Ba1 Cl1 F15 Pd7 (No. 146) | r2SCAN meta-GGA (remark: the magnetic order is undecided) | largest atomic moment 1.38 μB | magnetisation 0.07 T | lead of parallel spins over the best other order -86 meV per magnetic atom
Tl2In2SeS3 (C2/c) | HSE06 hybrid DFT | computed band gap 2.06 eV [experimental value: band gap = 2.18 eV (layered, TlInS2 structural analog, 300 K, optical transmission and reflection)]
Sc2 Se1 Te2 (No. 15), neutral Se vacancy (VSe), Se-rich conditions | r²SCAN+rVV10 | defect formation energy 4.61 eV
tetragonal rhenium disilicide | r2SCAN meta-GGA | bulk modulus 242 GPa
K3 Nb2 O9 Ta1 (No. 35) | HSE06 hybrid DFT | computed band gap 3.09 eV
Ti2SnN (Cmcm) | r2SCAN meta-GGA | energy of formation -1.06 eV per atom
bixbyite-type titanium(III) oxide | r²SCAN+U | largest atomic moment 0.73 μB | magnetisation 0.42 T | lead of parallel spins over the best other order 4 meV per magnetic atom
Ga7 Se10 (No. 5) | HSE06 hybrid DFT | computed least direct gap 2.01 eV | computed band gap with spin-orbit coupling 1.89 eV
O8 P1 V1 Y2 (No. 119), F replacing O (F_O) | the study of a defect in HSE06 (on r²SCAN's structures) | dopant donor level below the conduction-band bottom, by HSE06 1.86 eV | defect's deepest level by HSE06, from the nearer band edge 1.86 eV
Ag1 Co4 Ni1 S8 (No. 216) | r2SCAN meta-GGA | density 5.02 g/cm³ | energy above competing phases 29 meV/atom | cohesive energy 4.03 eV/atom | states at Fermi level 0.35 per eV per atom
SrCu16Be7SnSi7Te32 (P-42m) | r²SCANh | net moment 0.00 μB per atom
Ca3 Mn5 O18 Sr3 Ti1 (No. 82) | r²SCAN+U | energy of formation -2.67 eV per atom